First-principles data

GaB2AlN3As in Pm was studied in r²SCAN, where its electron effective mass m* equals 0.28 mₑ.

Within HSE, ScZrTi2As2 in I4mm is found to have a formation energy from the elements of -1.13 eV per atom.

Ca2FeCo3Si2P2 in C2 (+1.2% biaxial strain in the (001) plane) was studied in r²SCAN, where its N(E) within ~0.2 eV of E_F equals 0.424 states/eV per atom, its energy relative to the unstrained structure equals 3.239 meV/atom and its average of the two in-plane principal stresses (tension taken as positive) equals 2.946 GPa.

HfVO4 in I41md, tetragonal was studied in PBEsol+SOC, where its N(E) within ~0.4 eV of E_F equals 0.370 states/eV per atom, its maximum site-projected spin moment equals 0.986 μ_B and its maximum magnitude of the site-projected orbital moment equals 0.024 μ_B.

ordered In0.6Ga0.2Al0.2Sb in R3m, rhombohedral was studied in OFR2 (remark: doubtful: it includes the strain energy of another functional's geometry), where its formation energy from the elements equals -0.17 eV per atom.

tetragonal zircon BiVO4 in I41/amd (+0.8% biaxial strain in the (001) plane) was studied in MACE-MPA-0 (machine-learned potential), where its energy relative to the unstrained structure equals 0.935 meV/atom and its average of the two in-plane principal stresses (tension taken as positive) equals 1.235 GPa.

Within PBEsol+D3(BJ)+SOC, PoTe3Se8 in P2/m, monoclinic (remark: doubtful: it includes the strain energy of another functional's geometry) is found to have a mixing energy relative to TeSe2 and PoSe2 in the R-3m structure of 1.464 meV/atom.

Within r²SCAN, YCuAl2 in Cmcm, orthorhombic is found to have an average volume per atom of 18.1 Å³/atom.

Sr2BiSb2 in Immm, orthorhombic (lattice fixed to that of Ba2BiSb2) was studied in GGA-PBEsol, where its nearest-neighbor distance averaged over all atoms equals 3.296 Å and its average of the 8 shortest interatomic distances from the Sr site equals 3.594 Å.

Within r²SCAN, Cs2Sr2PBi in P4mm, tetragonal is found to have an average volume per atom of 44.6 Å³/atom.

Within r²SCAN, indium orthotantalate (InTaO4) in Cmmm, orthorhombic (remark: without LO-TO splitting) is found to have a highest optical phonon frequency at Γ of 813 1/cm. When InTaO4 (P2/c) is measured, the highest zone-centre phonon is 829 cm⁻¹ (powder, Raman scattering).

Within PET-OMat-S+D3(BJ) (machine-learned potential), wurtzite AlN in P63mc (+1.5% shear strain between [0001] and [1-100]) is found to have a κ_l,avg (300 K) of 311.5 W m-1 K-1, a 300 K lattice thermal conductivity (LTC) transverse to the c axis of 317.6 W m-1 K-1, a lattice contribution to the c-axis thermal conductivity at 300 K of 299.5 W m-1 K-1 and a lattice thermal conductivity (κ_xx + κ_yy + κ_zz)/3 at 300 K with one isotope per element of 311.9 W m-1 K-1. Measurements on unstrained AlN (2H, P63mc) find a thermal conductivity of 2.85 W/(cm K). Measurements on unstrained AlN (P63mc) find a thermal conductivity of 170 W/(m K) (packaging ceramic) and a thermal conductivity of 285 W/(m K) (300 K).